tetragonal Al$_2$Cu (space group I4$_1$/amd, No. 141); PET-OMAD-S (machine-learned potential); volume: 14.7 Å³ per atom [measured: Al2Cu (I4/mcm): volume 14.96 Å³/atom (diffraction)]
tetragonal Nb$_8$AlGaGe$_2$ (space group P422, No. 89); r2SCAN; volume: 17.1 Å³ per atom
trigonal SrMg$_2$N$_2$ (space group P$\bar{3}$m1, No. 164), -1.5% uniaxial strain along [1-100]; PBEsol; volume: 14.1 Å³ per atom
monoclinic In$_3$GaAlP$_5$ (space group Cm, No. 8), at 4 GPa; HSE06; volume: 22.4 Å³ per atom
wurtzite cadmium selenide, at 8 GPa; PBEsol+D3; volume: 24.8 Å³ per atom [measured: CdSe (P63mc) at ambient pressure: volume 28.05 Å³/atom (diffraction)]
rhombohedral In$_3$Ga$_3$AlAs$_7$ (space group R3m, No. 160); r2SCAN; volume: 25.2 Å³ per atom
tetragonal CsKCaH$_4$ (space group I4mm, No. 107); r2SCAN; volume: 21.6 Å³ per atom
α-AgGaO2 (space group R-3m), at 2.5 GPa; PET-OMat-S (machine-learned potential); volume: 12.3 Å³ per atom [measured: AgGaO2 (Pna21) at ambient pressure: volume 13.59 Å³/atom (293 K, diffraction)]
BaSrCa2Sb2O (space group I4mm), -3.6% biaxial strain in the (001) plane; SevenNet-0 (machine-learned potential); volume: 29.3 Å³ per atom
orthorhombic ordered AlAs$_{0.6}$Sb$_{0.4}$ (space group Imm2, No. 44); PBEsol; volume: 25.3 Å³ per atom
trigonal In$_4$B$_2$As$_3$Sb$_3$ (space group P3m1, No. 156); PET-OMat-S (machine-learned potential); volume: 27.3 Å³ per atom
Sc2InAl3N6 (space group P-3m1); HSE06; volume: 10.0 Å³ per atom
LiMn2GaO4 (space group I-42m); HSE06 (remark: not the ground state); volume: 12.3 Å³ per atom
orthorhombic ordered ZnSe$_{0.75}$Te$_{0.25}$ (space group Pmm2, No. 25); Stillinger-Weber (force field); volume: 24.3 Å³ per atom
TiGeAs (space group P4/nmm); rSCAN; volume: 16.6 Å³ per atom
hexagonal MnFe$_3$ (space group P6$_3$/mmc, No. 194); PBEsol (remark: doubtful); volume: 10.0 Å³ per atom
tetragonal Ta$_2$Nb (space group I4/mmm, No. 139); PET-MAD-S 1.6 (machine-learned potential); volume: 18.2 Å³ per atom
K2AuBr2Cl2 (space group Cmmm); r2SCAN; volume: 31.6 Å³ per atom
GeSi3 (space group P2/m), -1.5% biaxial strain in the (010) plane; optB88-vdW; volume: 20.7 Å³ per atom
HgSbO2I (space group P21/m); rVV10; volume: 23.6 Å³ per atom
Sc2RuCd2 (space group I4/mmm); rev-vdW-DF2; volume: 19.6 Å³ per atom
orthorhombic Al$_3$BP$_3$Sb (space group Pmm2, No. 25); HSE06; volume: 20.0 Å³ per atom
rhombohedral Ag$_3$WO$_3$F$_3$ (space group R3, No. 146); BLYP; volume: 15.9 Å³ per atom
rhombohedral ZnHgSi$_2$O$_6$ (space group R3, No. 146); HSE12+SOC; volume: 8.9 Å³ per atom